{"compound": "Ge3 Si5 W4", "space_group": "Cm", "system": "biaxially strained by +3.6% in the (010) plane", "method": "LAK", "N(E) within ~0.4 eV of E_F [states/eV per atom]": 0.151, "ΔE vs. the undeformed cell [meV/atom]": 55.52, "mean in-plane stress (negative in compression) [GPa]": 15.99}
{"compound": "2H beta-GaSe", "system": "+1% axial strain in the [0001] direction", "method": "HSE06+D3", "calculated bandgap energy [eV]": 2.02, "experimental value": "unstrained GaSe (P63/mmc): band gap = 2.0 eV"}
{"compound": "Fe1 Ru1 Sn1 Zr1", "space_group": "P4_2/mmc", "method": "PBEsol+DMFT", "largest paramagnetic-state d-shell local moment at long times [μ_B]": 0.239, "largest equal-time local magnetic moment of any d shell [μ_B]": 1.720, "quasiparticle mass enhancement factor m*/m_b": 1.572}
{"compound": "La2Mg6SiGe", "space_group": "Amm2", "method": "DFT-PBEsol", "N(E) within ~0.2 eV of E_F [states/eV per atom]": 0.456}